Simulation summary

Crystal & Symmetry & System & Method & Remark & Result & lab value \\
\hline
(110)-oriented TiAl$_2$Si surface & I$\bar{4}$m2, #119 & - & r2SCAN & - & E$_{surf}$ 1.5 J/m2 & - \\
ErPt$_2$Al$_3$ & P6/mmm, #191 & - & r2SCAN & 4f levels left out & computed band gap 0.0 eV & - \\
Zr$_3$O & C2/m, #12 & - & r2SCAN & - & K$_0$ 136 GPa & - \\
Hf$_3$Os$_4$Ga & Im$\bar{3}$m, #229 & - & r2SCAN & - & atomic volume 16 Å³/atom & - \\
MoB$_2$O$_6$ & P2$_1$, #4 & - & r²SCAN+U+rVV10 & - & G 22 GPa; Young's modulus E 54 GPa & - \\
Ti$_8$N$_5$ & P$\bar{4}$m2, #115 & hydrogen in an interstitial position & r2SCAN & - & E$_{bind}$ (single H interstitial) 0.57 eV; excess volume of the cell with one added H atom over the pristine cell 0.0 Å3; M$_{tot}$(host cell + one H atom) − M$_{tot}$(host cell) 0.00 μ_B & - \\
ZnBeTe$_2$ & I$\bar{4}$2d, #122 & - & r2SCAN & - & enthalpy of formation -0.5 eV per atom & - \\
NdMgAl$_{44}$Si$_{14}$ & P4/m, #83 & - & r2SCAN & - & enthalpy of formation 0.1 eV per atom & - \\
MnHf(BO$_3$)$_2$ & R$\bar{3}$, #148 & - & r²SCAN+U & - & K$_0$ 149 GPa & - \\
Cu$_2$InS$_3$ & Cc, #9 & - & r2SCAN & - & enthalpy of formation -0.5 eV per atom & - \\
Zr$_6$Al$_2$N & Fm$\bar{3}$m, #225 & - & r2SCAN & - & ρ 5.86 g/cm^3; formation energy with respect to competing phases 107 meV per atom; atomisation energy per atom 5.76 eV per atom; density of states at the Fermi level 0.89 per eV per atom & - \\
Mg$_4$Hf$_7$N$_{12}$ & C2, #5 & ion: Cu, by: interstitial, directions: 1 & HSE06 (on a learned potential's structures, which DFT didn't relax again where its forces were small, with any size correction from that potential's own relaxations, and in HSE06's lattice) & - & HSE06 diffusion barrier for interstitial copper along the most favourable path 6.77 eV & - \\
(100)-oriented B20 MnSi surface & - & - & r2SCAN & - & adsorption energy of intact H$_2$O (r²SCAN) -0.69 eV & - \\
ZrMo$_3$N$_6$ & P6$_3$/mcm, #193 & - & r2SCAN & - & enthalpy of formation -0.8 eV per atom & - \\
Cu$_3$MoAsSe$_3$ & Pma2, #28 & - & r2SCAN & - & G 26 GPa; Young's modulus E 65 GPa & - \\
GaTeCl & Pca21 & - & HSE06+D3 & - & atomic volume 29 Å³/atom & GaTeCl (Pnnm): volume = 28.80 Å³/atom (diffraction) \\
Fe$_4$Co$_3$Ru & R$\bar{3}$m, #166 & - & r2SCAN & - & atomic volume 12 Å³/atom & - \\
LaNb$_4$S$_8$ & P6$_3$/mmc, #194 & - & r2SCAN & - & K$_0$ 72 GPa & - \\
Sc6FePd2 & P-62m & interstitial H & r2SCAN & - & E$_{bind}$ (single H interstitial) 0.44 eV; excess volume of the cell with one added H atom over the pristine cell -8.5 Å3; M$_{tot}$(host cell + one H atom) − M$_{tot}$(host cell) -0.80 μ_B & - \\
CaAlBO$_4$ & P2$_1$, #4 & - & HSE06 & - & computed minimum direct band gap 6.94 eV & - \\
Sr$_2$CdGe$_3$(PO$_4$)$_6$ & Cm, #8 & - & r²SCANh & - & ρ 4.14 g/cm^3; formation energy with respect to competing phases 15 meV per atom & - \\
La2SnSb2Te3 & P4/nmm & - & PBEsol & - & magnetic moment 0.0 μ_B/atom & - \\
Ta$_3$O$_7$Br & Cmcm, #63 & - & r2SCAN & - & computed minimum direct band gap 2.19 eV & - \\
Pa$_3$Zr$_2$N$_5$ & R$\bar{3}$m, #166 & - & r2SCAN & - & ρ 11.38 g/cm^3; formation energy with respect to competing phases 32 meV per atom; atomisation energy per atom 7.26 eV per atom; density of states at the Fermi level 0.50 per eV per atom & - \\
Ga$_2$MoO$_6$ & P4$_2$/mnm, #136 & - & r²SCAN+rVV10 & - & magnetic moment 0.0 μ_B/atom & - \\
Tm$_2$InSi$_2$ & P4/mbm, #127 & hydrogen in an interstitial position & r2SCAN & 4f moments left out & E$_{bind}$ (single H interstitial) -0.61 eV; excess volume of the cell with one added H atom over the pristine cell 1.7 Å3; M$_{tot}$(host cell + one H atom) − M$_{tot}$(host cell) 0.00 μ_B & - \\
ordered PdIn$_{0.5}$Al$_{0.5}$ & P6$_3$/mmc, #194 & - & r2SCAN & - & magnetic moment 0.0 μ_B/atom & - \\
(010)-oriented Ca$_4$InBi surface & Pmc2$_1$, #26 & - & RPBE & relaxed again to a volume 8% larger than its try's & E$_{ads}$(N) from RPBE -0.53 eV & - \\
Ag$_2$AuF & R3m, #160 & - & r2SCAN & - & atomic volume 16 Å³/atom & - \\
Pd6P5S7 & P1 & - & r2SCAN & - & magnetic moment 0.0 μ_B/atom & - \\
Sr$_3$Al$_2$F$_{12}$ & Ia$\bar{3}$d, #230 & - & r2SCAN & - & K$_0$ 54 GPa & - \\
frohbergite (FeTe$_2$) & - & - & r2SCAN & - & ρ 8.12 g/cm^3; formation energy with respect to competing phases 25 meV per atom; atomisation energy per atom 3.13 eV per atom & density = 8.094 g/cm³ (300 K), cohesive energy = 3.02 eV per atom (atomization enthalpy at 298 K, from formation enthalpy) \\